ZnSnN2 (space group R-3m) by HSE06@PBE → calculated lowest direct bandgap 1.967 eV
ordered Hg0.5Zn0.5S (space group Cm), +1.6% biaxial strain in the (001) plane by r²SCAN → calculated lowest direct bandgap 0.871 eV
WSSe, sheet, +1.5% uniaxial strain along a shortest lattice vector by HSE06 → calculated lowest direct bandgap 2.243 eV
wurtzite AlAs, +1.5% shear strain between [0001] and [11-20] by GLLB-SC → calculated lowest direct bandgap 3.124 eV; vs lab value: unstrained AlAs (zinc blende, F-43m): smallest direct gap 3.03 eV (300 K)
NaLiCo2O4 (space group P2/m) by r²SCAN → calculated lowest direct bandgap 1.593 eV
ordered Sn0.0625Si0.4375Ge0.5 (space group Pm), +2% biaxial strain in the (100) plane by PBE → calculated lowest direct bandgap 0.248 eV
GeSiN2O (space group P21), +2.4% biaxial strain in the (001) plane, other dimensions held by PBEsol → calculated lowest direct bandgap 3.341 eV
Sn2Ge2SSe3 (space group Pm), -1.5% biaxial strain in the (001) plane by HSE06@PBE → calculated lowest direct bandgap 1.117 eV
Y2InGaO6 (space group P-6m2), at 6 GPa by HSE06@PBE → calculated lowest direct bandgap 4.215 eV
AgAuO (space group Cmme) by PBE → calculated lowest direct bandgap 0.610 eV
Na2MoO4 (space group Fd-3m) by PBE0@PBE → calculated lowest direct bandgap 6.939 eV; vs lab value: optical gap 4.57 eV (absorption edge from [F(R)hv]^2 plot, UV-Vis diffuse reflectance)
ordered In0.25Ga0.75Se (space group P3m1) by PBE+D3(BJ) → calculated lowest direct bandgap 0.602 eV
In4AlP5 (space group Cm) by PBE → calculated lowest direct bandgap 1.070 eV; vs lab value: Al0.2In0.8P (P63mc): band gap 1.8 eV (nanostructure, 300 K, broad cathodoluminescence peak assigned to the shell)
NaO (space group P-62m), -0.8% biaxial strain in the (11-20) plane by PBE0@PBE → calculated lowest direct bandgap 5.053 eV
CuAu-ordered Ga0.5Al0.5As (space group P-4m2), -0.5% biaxial strain in the (001) plane by GW (G₀W₀@LDA) → calculated lowest direct bandgap 1.319 eV
MgSiN2 (space group P-6m2) by r²SCAN → calculated lowest direct bandgap 0.889 eV; vs lab value: MgSiN2 (Pna21): smallest direct gap 6.35 eV (film, optical transmittance)
MgCdGe2O4 (space group Pm) by HSE06@PBE → calculated lowest direct bandgap 2.512 eV
Pb2ZrTiO6 (space group I4mm) by PW91 → calculated lowest direct bandgap 2.803 eV
Pb2MoWO8 (space group I-4), -2% uniaxial strain along [110] by PBE → calculated lowest direct bandgap 2.960 eV
ScInSe2Te (space group R3m) by r2SCAN+rVV10 → calculated lowest direct bandgap 1.138 eV
KYOS (space group Pmm2) by LAK → calculated lowest direct bandgap 1.974 eV
CdZn2HgSe2Te2 (space group Cmm2), +2.25% shear strain between [010] and [100] by PBEsol+D3(BJ) (remark: doubtful: the gap is so narrow that the bands may be crossed or inverted) → calculated lowest direct bandgap 0.096 eV
ordered In0.75Al0.25N (space group Pc), -1% biaxial strain in the (001) plane by r²SCAN → calculated lowest direct bandgap 0.878 eV
ZrGeSi2O8 (space group C2/m), +1.6% biaxial strain in the (001) plane by GW (G₀W₀@PBE) → calculated lowest direct bandgap 4.854 eV
CdHg2Se3 (space group C2) by PBE0@PBE → calculated lowest direct bandgap 1.985 eV
Ca2ZrHfO6 (space group I4/m) by PBEsol0 → calculated lowest direct bandgap 6.204 eV
ordered WS1.25Se0.75 (space group Pm) by vdW-DF-cx → calculated lowest direct bandgap 1.345 eV
ordered Hf0.75Zr0.25O2 (space group P-4m2) by PBE → calculated lowest direct bandgap 4.407 eV
kappa-Al2O3 by SCAN → calculated lowest direct bandgap 5.953 eV; vs lab value: Al2O3 (hR10, R-3c): band gap 8.7 eV (ceramic, >99% purity)
Ca2TiSnO6 (space group P4/mmm) by PBE → calculated lowest direct bandgap 2.475 eV
MgZnGe2O6 (space group R3), at 6 GPa by PBEsol → calculated lowest direct bandgap 3.305 eV
In2Al4PAs5 (space group Cm) by HSE06@PBE → calculated lowest direct bandgap 2.010 eV